Calculated properties

According to r²SCAN, ScNb4C4 [I4/m] has an absorption of a small sphere in water (400 to 700 nm) of 16 μm²/μm³ and an absorption of a small sphere in water (700 to 1350 nm) of 5.6 μm²/μm³. At the r²SCAN level, rhombohedral Sc3Pd4 [R-3] shows an elastic constant (C11) of 156 GPa, an elastic constant (C12) of 107 GPa, an elastic constant (C13) of 93.6 GPa, an elastic constant (C33) of 196 GPa, an elastic constant (C44) of 24.5 GPa and an elastic constant (C14) of 0.8 GPa. According to r²SCAN, Y2Ag3Ga [Pmm2] has a bulk modulus of 77 GPa. According to r2SCAN+rVV10, Sr2OI2 [Ibam] has a gap slope with pressure of -143 meV/GPa, a calculated gap slope with log volume of 4.13 eV, a calculated least direct gap slope with log volume of 4.02 eV and a hydrostatic bulk modulus of 28.9 GPa. At the r²SCAN level, tetragonal Sc3RhO [I4/mcm] shows a density of 5.24 g/cm³. According to r2SCAN+rVV10 shifted to the HSE06 gap, Zn4AsPI2 [I-4] has a refractive index at long wavelengths of 2.56, an electronic permittivity of 6.56, a refractive index at 589 nm of 2.77, a birefringence at long wavelengths of 0.008, a birefringence at 589 nm of 0.016 and an onset of direct absorption at 1 per μm of 2.64 eV. At the r2SCAN+U level, rhombohedral Ba2La2CoW2O12 [R-3m] shows a quadrupole coupling size (La) of 50.8 MHz, a highest NQR line (La) of 10.9 MHz, a field gradient Vzz (Co) of 10.2 ×10²¹ V/m², a field gradient's asymmetry (Co) of 0.00, a quadrupole coupling size (Co) of 104 MHz and a highest NQR line (Co) of 22.3 MHz. At the r²SCAN level, tetragonal Sr2Au4AlSn3 [P-4m2] shows an interband ε2 (3 eV) of 9.7 and an interband ε2 (5 eV) of 5.7. At the r²SCAN level, rhombohedral Y2MgCu9 [R-3m] shows a states at the Fermi level per eV per atom of its element (Y 4d) of 1.05 and a states at the Fermi level per eV per atom of its element (Cu 3d) of 0.11. At the r²SCAN level, U4C2N [R-3m] shows an electrons per atom (filled shells, U 6d) of 2.3, a band centre from the Fermi level (filled shells, U 6d) of -2.89 eV, an electrons per atom (filled shells, U 5f) of 2.9, a band centre from the Fermi level (filled shells, U 5f) of -1.00 eV, an electrons per atom (filled shells, C 2p) of 2.9 and a band centre from the Fermi level (filled shells, C 2p) of -2.36 eV. At the r2SCAN+rVV10 level, trigonal Ba2Cd2O2TeSe [P3m1] shows a volume of 26 Å³ per atom. At the r²SCAN level, monoclinic ordered Sr0.75Ca0.25Ag [Pm] shows a plasma frequency of 3.27 eV, a rms Fermi velocity of 4.74 ×10⁵ m/s, a resistivity times mean free path of 23.7 ×10⁻¹⁶ Ω m², a lowest plasma frequency of 2.83 eV, a highest plasma frequency of 3.89 eV and a resistivity times mean free path along best axis of 17.8 ×10⁻¹⁶ Ω m². According to r²SCAN, eta-AuSn4 [Ccce] has a unscreened plasma energy of free electrons of 5.50 eV, a least unscreened plasma energy over polarisations of 5.41 eV, a lowest plasmon of 13.42 eV, a plasmonic quality −ε1/ε2 at 633 nm of 0.60, a sunlight absorbed by an opaque piece of 24 % and a daylight through a 10 nm film of 10 %. According to r2SCAN+rVV10, monoclinic CuMnFeTe3 [P2_1/m] has a formation energy of -0.2 eV per atom. At the r²SCAN level, orthorhombic ordered PdGe0.5Si0.5 [Pmc2_1] shows an interband ε2 (0.5 eV) of 49, an interband ε2 (0.75 eV) of 29, an interband ε2 (1 eV) of 22, an interband ε2 (1.25 eV) of 17, an interband ε2 (1.5 eV) of 18 and an interband ε2 (2 eV) of 20. At the r2SCAN+U level, tetragonal K2NiO2 [I4/mmm] shows a volume of 20 Å³ per atom. As measured, K2NiO2 (I4/mmm) has a volume of 20.06 Å³/atom (diffraction).